First-principles data

crystal & symmetry & system & method & remark & result & lab value \\
\hline
SnSi$_3$C$_2$Ge$_2$ & Cmm2 & - & PET-OMAD-S (machine-learned potential) & - & Hill shear modulus 47.40 GPa; Hill-averaged Young's modulus 123.2 GPa; Hill-averaged Poisson ratio 0.299; speed of sound (longitudinal, polycrystalline) 5.900 km/s; polycrystalline shear wave velocity 3.158 km/s; Debye characteristic temperature from elastic data 414.5 K & - \\
Ba2ZrPbO6 & P4/mmm & -3% biaxial strain in the (001) plane & GGA-PBE & - & ε$_⊥$ (normal to the (001) plane) 1.908 % & - \\
AlN & - & two-dimensional crystal & GGA-PBE & - & ionization energy 5.32 eV & - \\
Hf$_2$Zr$_4$Ni$_3$Pt$_3$Ge$_6$ & P$\bar{4}$m2 & +2.25% shear deformation between [100] and [001] & GGA-PBE & doubtful: it includes the strain energy of another functional's geometry & strain energy E$_s$ 2.451 meV/atom & - \\
K$_2$CoNiF$_6$ & P4/mmm & - & GGA-PBEsol & doubtful: the run may have ended in a false, metastable or unconverged electronic or spin state & cell volume per atom 12.9 A^3/atom & - \\
PbSrSn$_2$O$_6$ & P4/mmm & - & DFT-LDA & - & Hill shear modulus 96.35 GPa; Hill-averaged Young's modulus 244.3 GPa; elastic stiffness constant C$_{11}$ 329.2 GPa; elastic stiffness constant C$_{12}$ 98.34 GPa; elastic stiffness constant C$_{13}$ 98.05 GPa & - \\
ordered GaSe$_{0.5}$S$_{0.5}$ & R3m & - & PET-OMAD-S+D3(BJ) (machine-learned potential) & - & elastic stiffness constant C$_{44}$ 15.26 GPa & - \\
HfTa2C3 & P-3m1 & - & MACE-MPA-0 (machine-learned potential) & without LO-TO splitting & highest-frequency Γ mode without LO–TO splitting 636 cm-1 & - \\
CsRbPtI$_6$ & F$\bar{4}$3m & - & GGA-PBEsol & - & mass density 5.535 g/cm^3; mean nearest-neighbour (NN) spacing 2.961 Å; unit cell dimension a 11.21 Å; average distance from the Pt site to its 6 nearest neighbors 2.673 Å & - \\
Hf$_2$SiN$_4$ & Fd$\bar{3}$m & +3% (111) biaxial strain & GGA-PBEsol & - & strain energy E$_s$ 28.95 meV/atom; average in-plane normal stress (+ tensile, − compressive) 13.35 GPa & - \\
Bi$_2$Sb$_2$Se$_3$Te$_3$ & R3m & -1% (0001) biaxial strain & MACE-MPA-0+D3(BJ) (machine-learned potential) & - & strain energy E$_s$ 1.154 meV/atom; average in-plane normal stress (+ tensile, − compressive) -0.622 GPa & - \\
KRbInNaCl$_6$ & F$\bar{4}$3m & fixed KRbInCuCl$_6$ cell & r2SCAN meta-GGA & - & mean nearest-neighbour (NN) spacing 2.698 Å; average distance from the Na site to its 6 nearest neighbors 2.562 Å & - \\
La2NiZnS6 & R-3 & - & GGA-PBE & - & formation energy per atom -1.18 eV/atom & - \\
RuB$_2$ & Pmmn & ε_[001] = +1%, uniaxial & r2SCAN meta-GGA & without LO-TO splitting & highest-frequency Γ mode without LO–TO splitting 837 cm-1 & - \\
Sn$_2$GeGa$_5$ & P3m1 & - & PET-MAD-S 1.6 (machine-learned potential) & - & cell volume per atom 23.9 A^3/atom & - \\
InAlP2 & P3m1 & - & GGA-PBEsol & - & polycrystalline shear wave velocity 3.158 km/s; Debye characteristic temperature from elastic data 369.8 K & - \\
Li$_6$Cr$_2$MnF$_{18}$ & P$\bar{3}$m1 & - & PBE+U & - & cell volume per atom 10.8 A^3/atom & - \\
Mn2Co4SnSb & R-3m & - & DFT-LDA & doubtful & D(E) averaged from about 0.2 eV below to about 0.2 eV above E$_F$ 0.492 states/eV per atom; spin polarization near E$_F$ 1.14 % & - \\
half-Heusler TiNiSn & F$\bar{4}$3m & +2.25% (001) biaxial strain, out-of-plane dimension fixed & rev-vdW-DF2 & without LO-TO splitting & highest-frequency Γ mode without LO–TO splitting 229 cm-1 & unstrained TiNiSn (F-43m): highest zone-centre phonon 255 cm⁻¹ (Raman spectroscopy) \\
Cd3F2Br4 & I4/mmm & at 4.5 GPa & GGA-PBEsol & - & calculated band gap E$_g$ 1.86 eV & - \\
Sc4InN5 & R-3m & +0.75% uniaxial strain along [11-20] & r2SCAN meta-GGA & - & cell parameter along the c axis 39.10 Å; mass density 5.148 g/cm^3; mean nearest-neighbour (NN) spacing 2.257 Å; smallest first-neighbour distance of indium 2.305 Å; longest In bond length in the first coordination shell 2.319 Å; average lateral strain -0.143 % & - \\
ZrSiC$_2$ & P3m1 & ε_[1$\bar{1}$00] = +3%, uniaxial & GGA-PBE & - & strain energy E$_s$ 8.108 meV/atom; σ$_{uniaxial}$ (tensile > 0) 6.428 GPa & - \\
KF & Fm-3m & at 12 GPa & r2SCAN meta-GGA & - & average electron effective mass 0.52 m0 & - \\
C5SiN8 & I-4 & - & GGA-PBE & - & calculated smallest direct gap 3.227 eV & - \\